C12H10Cu2N4O8 (P21/c): theory against experiment

Volume. Calculations give 9.62 Å³/atom with r²SCAN+rVV10. In the lab it is 10.39 Å³/atom (293 K, diffraction).